First-principles data

* Ca4PoSe3 [R-3m]: r2SCAN meta-GGA bulk modulus 47 GPa
* Y6Mg23 [Fm-3m]: BEEF-vdW D_calc 2.50 g/cm3, formation energy with respect to competing phases 17 meV/atom, density of states at the Fermi level 0.70 per eV per atom
* Hf11MoN16 [P2]: r2SCANh net magnetic moment μ 0.00 μB/atom
* K2BaGe4B14N14 [P1]: r2SCAN meta-GGA atomic volume 15.1 Å3/atom
* ZnScInSnO6 [R3]: G₀W₀@r2SCAN (with r2SCAN's spin-orbit coupling added) calculated direct QP gap (G₀W₀+SOC) 4.41 eV, lowest direct bandgap relative to the fundamental bandgap (one-shot GW with spin-orbit interaction) 0.03 eV
* Zr2CN [I41/amd]: r2SCAN meta-GGA atomic volume 12.6 Å3/atom
* LaPd7 [P63/mmc]: r2SCAN meta-GGA D_calc 11.05 g/cm3, formation energy with respect to competing phases 28 meV/atom, atomisation energy per atom 4.50 eV/atom, density of states at the Fermi level 0.94 per eV per atom
* CoNi3Ge4 [Pm]: r2SCAN meta-GGA bulk modulus 157 GPa
* Ni3CoTe8 [R-3m], (02-21)-oriented surface, no spin: r2SCAN meta-GGA surface energy σ 0.43 J/m^2
* Ca3HgTe3Se [Pm-3m]: r2SCAN+rVV10 D_calc 5.46 g/cm3, formation energy with respect to competing phases 93 meV/atom, atomisation energy per atom 3.69 eV/atom, density of states at the Fermi level 0.17 per eV per atom
* In6AsP5 [P3m1]: r2SCAN+rVV10 shear modulus 32 GPa, Young's modulus E 84 GPa
* rhombohedral perovskite HgTiO3 [R-3c]: HSE06 hybrid DFT calculated bandgap energy 2.79 eV
* Mg2SnO4 [P4122]: HSE06 hybrid DFT net magnetic moment μ 0.00 μB/atom
* EuB2O4 [P21/c]: HSE06 hybrid DFT calculated E_g (direct) 4.03 eV, calculated band gap with SOC 3.74 eV
* RbSiF5 [P-3m1], (0001) surface: r2SCAN+rVV10 ionisation energy 8.41 eV
* wurtzite CdTe: G₀W₀@r2SCAN calculated QP gap at the G0W0 level 1.85 eV; vs experiment: CdTe (wurtzite, P63mc): band gap 1.53 eV (nanostructure, micro-photoluminescence)
* GdVO4 [I41/a]: HSE06 hybrid DFT calculated bandgap energy 4.46 eV
* NaMgBi [P-62m]: r2SCAN meta-GGA formation energy from the elements -0.46 eV/atom
* Fe2O3 [Pbca]: r2SCAN meta-GGA calculated bandgap energy 1.27 eV; vs experiment: Fe2O3 (hematite, R-3c): band gap 2.2 eV (direct)
* NaLiTlMgSbSe4 [R3m], (11-20)-oriented surface: r2SCAN+rVV10 surface energy σ 0.52 J/m^2
* Ca4TiGe3O12 [R-3]: r2SCAN meta-GGA atomic volume 11.7 Å3/atom
* Hf10CoSb5 [I422]: r2SCAN meta-GGA bulk modulus 130 GPa
* Tc3Si [P42/n]: DFT (PBEsol) net magnetic moment μ 0.00 μB/atom
* Mg2Hf2C [P-3m1], (0001)-oriented surface, slab: large: BEEF-vdW, on RPBE's structures BEEF-vdW hydrogen adsorption energy E_ads -0.39 eV